In2NSb [No. 160] by DFT-PBEsol => atomic volume 23.5 Å3/atom
intermetallic Pt3Pb7 [No. 229] by MACE-MPA-0 (machine-learned potential) => atomic volume 25.8 Å3/atom
Ta2TiMoSi4 [Pmm2], -1% uniaxial strain along [010] by SevenNet-l3i5 (machine-learned potential) => atomic volume 15.6 Å3/atom
intermetallic Nb2Co3Al [No. 123], +1.5% biaxial strain in the (110) plane by DFT-PBEsol => atomic volume 13.0 Å3/atom
HfZrMo4O16 [C2] by PET-OMAD-S (machine-learned potential) => atomic volume 12.8 Å3/atom
zirconium cobalt silicide (Zr2CoSi3) [No. 194] by SevenNet-0 (machine-learned potential) => atomic volume 14.5 Å3/atom
Ru2RhAl [P4/mmm] by PET-OMat-S (machine-learned potential) => atomic volume 14.0 Å3/atom
intermetallic Nb7Mo [No. 123], -0.75% biaxial strain in the (110) plane by DFT-r2SCAN => atomic volume 17.6 Å3/atom
tantalum selenide (Ta2Se3) [No. 11], +1.5% biaxial strain in the (001) plane by DFT-HSE06 => atomic volume 20.4 Å3/atom
Ru3Co4Ni [Pm] by DFT-PBEsol => atomic volume 11.5 Å3/atom
tin sulfide (SnS) [No. 11] by rVV10 => atomic volume 25.6 Å3/atom; vs experiment: SnS (Pnma): volume 24.54 Å³/atom (diffraction)
lead niobium titanium oxide (Pb3Nb2TiO9) [No. 164] by MACE-MPA-0 (machine-learned potential) => atomic volume 13.5 Å3/atom
MoTlOCl4 [C2], +2% uniaxial strain along [001] by rev-vdW-DF2 => atomic volume 23.9 Å3/atom
LuSiO [No. 166] by vdW-DF2 => atomic volume 17.5 Å3/atom
intermetallic Sc4AgNi2Zn [No. 166] by SevenNet-0 (machine-learned potential) => atomic volume 17.6 Å3/atom
Chevrel-phase Mo3S4 by DFT-PBEsol => atomic volume 18.7 Å3/atom; vs experiment: volume 18.99 Å³/atom (diffraction)
intermetallic Ta2Fe3Co [No. 194] by MACE-MPA-0 (machine-learned potential) => atomic volume 13.0 Å3/atom
hexagonal K3Bi [No. 194], at 1 GPa by DFT-r2SCAN => atomic volume 42.1 Å3/atom; vs experiment: K3Bi (P63/mmc) at ambient pressure: volume 45.17 Å³/atom (diffraction)
intermetallic Hf2CrNi [No. 123] by DFT-r2SCAN => atomic volume 16.4 Å3/atom
ordered Cd0.5Zn0.5Se0.5Te0.5 [No. 160] by PET-OMat-S+D3(BJ) (machine-learned potential) => atomic volume 28.5 Å3/atom
Cs2CdGeTe4 [No. 121] by DFT-r2SCAN => atomic volume 39.6 Å3/atom
Ti3SiB [Cmcm], at 6 GPa by PET-OMAD-S (machine-learned potential) => atomic volume 13.3 Å3/atom
intermetallic Nb8Fe [No. 69], at 4 GPa by GFN1-xTB (tight binding) => atomic volume 17.2 Å3/atom
C6H12N3OP [No. 160], at 8 GPa by HSE06+D3 => atomic volume 6.2 Å3/atom; vs experiment: C6H12N3OP (R3m) at ambient pressure: volume 7.89 Å³/atom (diffraction)
intermetallic Mg2Y3Tl [No. 164] by DFT-HSE06 => atomic volume 27.1 Å3/atom
magnesium lead zinc selenide (MgPbZnSe3) [No. 156] by TM (remark: doubtful: the cell isn't fully relaxed) => atomic volume 22.2 Å3/atom
Fe5Pb [P-3m1], no spin by DFT-r2SCAN => atomic volume 12.7 Å3/atom
indium titanium carbide (InTi2C) [No. 166] by DFT-r2SCAN => atomic volume 15.1 Å3/atom
N [No. 71], at 4.5 GPa by rev-vdW-DF2 => atomic volume 14.1 Å3/atom
SiCl4 [No. 217] by PET-OMat-S+D3(BJ) (machine-learned potential) => atomic volume 33.5 Å3/atom
intermetallic Ag7Ga2 [No. 164], -1% uniaxial strain along [0001] by DFT-PBEsol => atomic volume 16.5 Å3/atom
rubidium potassium niobium oxide (Rb2KNb3O9) [No. 156], at 3 GPa by DFT-r2SCAN => atomic volume 13.1 Å3/atom